DFT results

Crystal	Symmetry	Method	Remark	Result	experimental value
tetragonal In2Ti3Li	P4/mmm, #123	r²SCAN	-	volume 18.7 Å³ per atom	-
tetragonal CsBr2F	P4/mmm, #123	r²SCAN+rVV10	-	density 4.03 g/cm³; energy above competing phases -6 meV/atom; cohesive energy 2.67 eV/atom	-
tetragonal Sn2Ir	I4/mmm, #139	r²SCAN	-	volume 21.7 Å³ per atom	Sn2Ir (Fm-3m): volume 21.22 Å³/atom (diffraction)
monoclinic Ta3Li4Na5S12	P2/c, #13	r²SCAN	-	electronic permittivity 5.76; lowest optical vibration at Γ 39 cm⁻¹; highest vibration at Γ, with the longitudinal shift 419 cm⁻¹; mean frequency of the polar vibrations 128 cm⁻¹	-
orthorhombic ReBiO4	Cmcm, #63	r²SCAN	-	volume 13.3 Å³ per atom	volume 13.20 Å³/atom (diffraction)
tetragonal ZrSiTe (zirconium silicon telluride)	P4/nmm, #129	r²SCAN+rVV10	-	share of sunlight that a flat surface absorbs 56 %; plasmonic quality −ε1/ε2 at 633 nm 0.00; reflectance at 633 nm 38 %	-
Cu2Te	Fm-3m	HSE06, of the electrons alone, at long wavelengths	-	birefringence 0.000; refractive index 3.580	-
rhombohedral Li5KSb2	R-3m, #166	r²SCAN	without LO-TO splitting	top optical phonon 425 cm⁻¹	-
tetragonal AlPt3Mg2	P4/mmm, #123	r²SCAN	-	density 12.09 g/cm³; cohesive energy 5.00 eV/atom; states at Fermi level 0.27 per eV per atom	-
monoclinic Cs3H3S2	C2/m, #12	r²SCAN+rVV10	-	volume 26.5 Å³ per atom	-
cubic AlSrLi2	Fm-3m, #225	r²SCAN	-	volume 23.8 Å³ per atom	-
Pb2PoSe	R-3m	r²SCAN+rVV10	-	energy of formation -0.48 eV per atom	-